DFT results

With DFT (r2SCAN), we obtain for AuAgInSn₃ intermetallic [Pmm2] a calculated band gap of 0.00 eV.

With DFT (PBEsol), we obtain for B₄P₂AsSb [Pmm2] a hole mass (harmonic mean over directions) of 0.264 m_e, a shear modulus (Hill average) of 126.1 GPa, a Young's modulus (Hill average) of 292.2 GPa, a Poisson's ratio (Hill average) of 0.158 and a Vickers hardness (empirical estimate) of 19.05 GPa.

With PET-OMAD-S (machine-learned potential), we obtain for magnesium mercury telluride (Mg₂HgTe₃) [Cc] a volume of 33.7 Å³/atom.

Calculations on Pd₅AuAg₂ intermetallic [P2/m] with DFT (PBEsol) yield an elastic Debye temperature of 276.4 K.

Calculations on Zr₄Cu intermetallic [I4/mmm] (fixed Zr₄Ag cell) with DFT (r2SCAN) yield a mean distance to the nearest neighbour of 3.023 Å and a mean distance from the Cu site to its 12 nearest neighbours of 3.002 Å.

With hybrid DFT (HSE06), we obtain for Cu2SiS3 [Imm2] (-1.5% biaxial strain in the (010) plane) a longest distance from Si to its first shell of neighbours of 2.240 Å and a strain normal to the (010) plane of 1.091 %.

With HISS, we obtain for Y2PtCu [Amm2] a calculated band gap of 0.00 eV.

Calculations on indium gallium aluminum nitride (In₂Ga₃AlN₆) [P3m1] with DFT (PBEsol) yield a bulk modulus of 167 GPa.

With MACE-MPA-0 (machine-learned potential), we obtain for barium zirconium titanium nitride (Ba₂ZrTiN₄) [P4mm] a bulk modulus of 98 GPa.

Calculations on zinc-blende CdS [F-43m] (+2.4% uniaxial strain along [111]) with DFT-LDA (remark: without LO-TO splitting) yield a highest zone-center phonon of 243 cm-1. Experimentally, CdS (F-43m) has a highest zone-centre phonon of 246 cm⁻¹ (film, 4.1 nm, 100 K, in situ resonant Raman).

Calculations on strontium tin telluride (Sr₄SnTe₅) [I4/mmm] with DD-RSH-CAM yield a calculated smallest direct gap of 1.214 eV.

With DFT (r2SCAN), we obtain for niobium vanadium silicide (Nb₂VSi₂) [P4/mbm] a lattice constant a of 6.506 Å, a lattice constant c of 3.538 Å, a density of 6.495 g/cm³ and a mean distance to the nearest neighbour of 2.484 Å.

With DFT (r2SCAN), we obtain for In₃AlAs₂Sb₂ [Fmm2] a bulk modulus of 53 GPa.

With hybrid DFT (HSE06), we obtain for Ru₂CuAl₃ intermetallic [Cmmm] an elastic Debye temperature of 559.4 K.

With DFT (PBEsol), we obtain for Ga3AlB3N7 [R3m] an electron effective mass of 0.43 m_e.

Calculations on Y₂Sc₂SeS₃ [Pm] with DFT-LDA (remark: doubtful: it includes the strain energy of another functional's geometry) yield an energy of mixing from YScSe2 and YScS2 in the R3m structure of 30.95 meV/atom.